[the study of a molecule's splitting in DFT (r²SCAN, on a path from the gas that only a learned potential relaxed)] ScMg2Ni (space group Cmcm), (010) surface (remark: on (010)): dissociative adsorption barrier of gas-phase H2 (r2SCAN) = 0 eV
[r²SCAN] orthorhombic MnFeP (space group Pnma, no. 62): ΔHf = -0.50 eV per atom
[r²SCAN] pyrochlore Bi2Ru2O7: maximum local moment m_max = 0.97 μ_B, saturation magnetic polarisation Js = 0.00 T, modulus of the electron spin polarization P(EF) = 0.00 %, ferromagnetic stabilization energy relative to the lowest competing magnetic order = -79 meV per magnetic atom
[r²SCAN] merwinite (Ca3MgSi2O8): ΔHf = -3.25 eV per atom; vs experiment: formation enthalpy = -4567.7 kJ/mol (merwinite, 298 K)
[r²SCAN] sigma-phase Ta11Rh4: D_calc = 15.76 g/cm^3, energy relative to competing phases = 18 meV atom⁻¹, cohesive energy = 7.64 eV per atom, density of states at the Fermi level = 0.67 per eV per atom
[r²SCAN+rVV10] orthorhombic HgZn2Te2S (space group Cmc2_1, no. 36): ΔHf = -0.47 eV per atom
[r²SCAN] tetragonal Pr2Zn (space group I4/mmm, no. 139) (remark: 4f moments left out): maximum local moment m_max = 0.17 μ_B, saturation magnetic polarisation Js = 0.10 T, modulus of the electron spin polarization P(EF) = 16 %
[r²SCAN+rVV10] monoclinic Gd4C2I5 (space group C2/m, no. 12): average volume per atom = 29.0 Å3/atom
[r²SCAN] rock-salt ZnS (space group Fm-3m), (211) surface (remark: perhaps lowered by a distortion): surface energy per unit area = 0.28 J/m2
[RPBE] rhombohedral AgAu(01-12) surface (space group R-3m, no. 166): ΔE_H (RPBE) = 0.23 eV, CO adsorption energy using the revised PBE functional of Hammer, Hansen and Nørskov = 0.00 eV, difference in adsorption energy (H minus CO) calculated with the RPBE functional = 0.23 eV
[r²SCAN] Ti2GaSi3 (space group Amm2), (113) surface: CO adsorption energy using the regularized-restored SCAN (r²SCAN) functional = -1.42 eV
[r²SCAN] insoluble anhydrite (CaSO4): D_calc = 2.97 g/cm^3, energy relative to competing phases = -255 meV atom⁻¹, cohesive energy = 5.13 eV per atom; vs experiment: density = 2.96 g/cm³ (orthorhombic, 298 K), cohesive energy = 2887.8 kJ/mol (298 K, enthalpy of atomisation at 298.15 K)
[RPBE] orthorhombic Rh3AuZn4 (space group Pmmm, no. 47) (remark: −0.62 eV on another face): difference in adsorption energy (H minus OH) calculated with the RPBE functional = -0.87 eV
[r²SCAN] monoclinic Ti8C2N (space group C2/m, no. 12), dilute Ca impurity: dissolution energy of calcium = 2.89 eV, Ca dissolution enthalpy under solute-saturated conditions = 2.89 eV, relaxation volume of the Ca solute = 9.1 Å3
[HSE06] trigonal HgTe (space group P3_221, no. 154): theoretical band-gap energy = 0.96 eV; vs experiment: HgTe (F-43m): band gap = 0 eV (a semimetal, at an unstated temperature)
[HSE06] tetragonal AgIn2AsTe2 (space group I-4m2, no. 119): theoretical band-gap energy = 0.52 eV